Simulation summary

With DFT (r2SCAN), we obtain for Cd5HgSe6 (space group P31m, trigonal) an atomic volume of 29.0 Å³ per atom.
With r2SCAN-L, we obtain for Mg2AuIn (space group Fm-3m, cubic) an atomic volume of 19.8 Å³ per atom.
Calculations on Ni3InSn2 (space group P6/mmm) with N12 yield an atomic volume of 16.7 Å³ per atom.
With hybrid DFT (HSE06), we obtain for NaLiSrBr4 (space group Cm) (at 4 GPa) an atomic volume of 26.3 Å³ per atom.
With optB88-vdW, we obtain for SrPdCuZn (space group R3m) an atomic volume of 21.8 Å³ per atom.
With PET-OMat-S+D3(BJ) (machine-learned potential), we obtain for CaFeOS (space group P21) (+1.2% biaxial strain in the (100) plane) an atomic volume of 18.3 Å³ per atom. Measurements on unstrained CaFeOS (P63mc) find a volume of 17.29 Å³/atom (293 K, diffraction).
Calculations on Fe9Ge (space group C2/m, monoclinic) with PET-OMat-S (machine-learned potential) yield an atomic volume of 11.6 Å³ per atom.
Calculations on RbNaH2 (space group Amm2, orthorhombic) with optB88-vdW (remark: doubtful: the cell isn't fully relaxed) yield an atomic volume of 19.1 Å³ per atom.
With PET-OMAD-S (machine-learned potential), we obtain for Ca3Sn2PbTe6 (space group C2/m, monoclinic) (-0.5% (001) biaxial strain) an atomic volume of 31.5 Å³ per atom.
Calculations on SnGe5Si2 (space group Cmm2, orthorhombic) with DFT (r2SCAN) yield an atomic volume of 23.5 Å³ per atom.
With DFT (r2SCAN), we obtain for Ga3Al5As8 (space group R3m, rhombohedral) an atomic volume of 22.8 Å³ per atom.
Calculations on Nb5Ir (space group Cmmm, orthorhombic) with DFT (PBEsol) yield an atomic volume of 16.8 Å³ per atom.
With Stillinger-Weber (force field), we obtain for CdZnSSe (space group Pmm2, orthorhombic) (+1.2% (001) biaxial strain) an atomic volume of 24.0 Å³ per atom.
Calculations on SrYAl2 (space group Amm2, orthorhombic) with hybrid DFT (HSE06) (remark: doubtful: it relaxed to a cell whose proportions differ from the given one's by over 8%) yield an atomic volume of 29.3 Å³ per atom.
With r2SCAN+SOC, we obtain for Nb2Pt (space group I4/mcm, tetragonal) an atomic volume of 17.7 Å³ per atom.
With rev-vdW-DF2, we obtain for CsK2Br3 (space group Immm, orthorhombic) (at a pressure of 2 GPa) an atomic volume of 36.5 Å³ per atom.